Calculated properties

Task: estimate the hybrid DFT (HSE06) result for MgZnO2 in No. 31.
Answer: theoretical band gap 3.47 eV
As measured, Mg0.5Zn0.5O (alloy) has a band gap of 4.5 eV (film).

Task: estimate the HSE06@PBE result for GaNbC2 in P63mc (+1.5% biaxial strain in the (11-20) plane).
Answer: theoretical band gap 1.01 eV

Q: What does GFN1-xTB (tight binding) give for Mo3WS5Se3 in P3m1 (+1.6% biaxial strain in the (0001) plane, other dimensions held) (remark: doubtful: it relaxed to a cell whose proportions differ from the given one's by over 8%)?
A: The theoretical band gap is 0.43 eV.

Q: What does HSE06@PBE give for BaPbSn2O6 in P4/mmm (+1.6% uniaxial strain along [110])?
A: The theoretical band gap is 2.74 eV.

Task: estimate the DFT (LDA) result for ScTaP2Cl2 in No. 187.
Answer: theoretical band gap 0.00 eV

Q: What does DFT (PBEsol) give for HfMoCSi in No. 160 (using the NbMoCSi cell parameters)?
A: The theoretical band gap is 0.00 eV.

Task: estimate the TPSS result for Ca4IBr7 in Cm.
Answer: theoretical band gap 4.28 eV

Task: estimate the DFT (LDA) result for MoReS4 in No. 164 (under 4 GPa pressure).
Answer: theoretical band gap 0.00 eV

Q: What does HSE06@PBE give for PbHgTe2 in No. 160 (+3.6% equibiaxial strain in (0001))?
A: The theoretical band gap is 0.59 eV.

Q: What does DFT (PBE) give for RuNiGeSi in No. 11 (using the CoNiGeSi cell parameters)?
A: The theoretical band gap is 0.00 eV.

Q: What does r²SCANh give for Ca2HfSnO6 in No. 38?
A: The theoretical band gap is 4.47 eV.

Q: What does SCAN give for Hf3Nb3C4 in No. 156 (under 8 GPa pressure)?
A: The theoretical band gap is 0.00 eV.

Q: What does HSEsol give for Ti3SiO8 in C2/m (+2% biaxial strain in the (001) plane)?
A: The theoretical band gap is 2.81 eV.

Task: estimate the GW (G0W0 from PBE) result for rock-salt BaSe in No. 225 (+3.6% [111] uniaxial strain).
Answer: theoretical band gap 3.06 eV
In experiments on unstrained BaSe (NaCl structure, Fm-3m), the band gap is 3.42 eV (2 K, indirect, X-Gamma).

Q: What does hybrid DFT (HSE06) give for Ti2Si3C5 in P3m1 (at 10 GPa)?
A: The theoretical band gap is 1.99 eV.

Task: estimate the hybrid DFT (HSE06) result for PbCdTe2 in No. 12 (-1% equibiaxial strain in (001)).
Answer: theoretical band gap 0.37 eV

Task: estimate the TPSS result for Pt6InP in P4/mmm.
Answer: theoretical band gap 0.00 eV

Task: estimate the GW (G0W0 from PBE) result for RbKSn2O3 in No. 166.
Answer: theoretical band gap 1.63 eV

Task: estimate the LAK result for GaAl2AsSb2 in No. 156 (+2% equibiaxial strain in (11-20)).
Answer: theoretical band gap 0.42 eV

Q: What does DFT (r2SCAN) give for ScAu2 in No. 139?
A: The theoretical band gap is 0.00 eV.

Q: What does HSE06@PBE give for CdHgPBr in Pmm2?
A: The theoretical band gap is 1.68 eV.

Q: What does HSE06@PBE give for Al2SeS in No. 187 (P-6m2 ordering, 33% unlike pairs)?
A: The theoretical band gap is 2.03 eV.

Q: What does DFT (PBE) give for ScAlN2 in Pmmn (on the lattice of ScTiN2)?
A: The theoretical band gap is 0.88 eV.

Task: estimate the HSE06@PBE result for CPb2O6 in No. 5.
Answer: theoretical band gap 1.26 eV

Q: What does WC give for Ba5Bi3 in P63/mcm (-1% uniaxial strain along [1-100])?
A: The theoretical band gap is 0.00 eV.

Task: estimate the DFT (PBE) result for CdZnSSe in No. 25 (ε_biax = +1.6% in the (001) plane, all other strains zero).
Answer: theoretical band gap 0.81 eV
Experiment gives Cd0.5Zn0.5S0.5Se0.5 (wurtzite, P63mc) a band gap of 2.45 eV (film, 300 K, optical transmission).

Task: estimate the HSEsol result for Sc3YIn2Ga3N9 in No. 157.
Answer: theoretical band gap 2.99 eV

Task: estimate the HSE06@PBE result for BP in P-6m2.
Answer: theoretical band gap 1.05 eV
When BP (F-43m) is measured, the band gap is 2.0 eV (298 K).

Q: What does DFT (r2SCAN) give for CoNi3Si8 in No. 47?
A: The theoretical band gap is 0.00 eV.

Task: estimate the DFT (PBEsol) result for Pb3HfNb2O9 in Cmmm (+1.2% biaxial strain in the (001) plane).
Answer: theoretical band gap 0.00 eV

Q: What does DFT (PBE) give for bixbyite In2O3 in Ia-3?
A: The theoretical band gap is 1.13 eV.
In the lab, In2O3 (Ia-3) shows a band gap of 2.7 eV (bixbyite, indirect, from optical absorption, approximate).

Q: What does hybrid DFT (HSE06) give for Sr2MgB2O6 in No. 12?
A: The theoretical band gap is 6.32 eV.
When it is measured, the optical gap is 7.21 eV (single crystal, UV cut-off edge in transmission).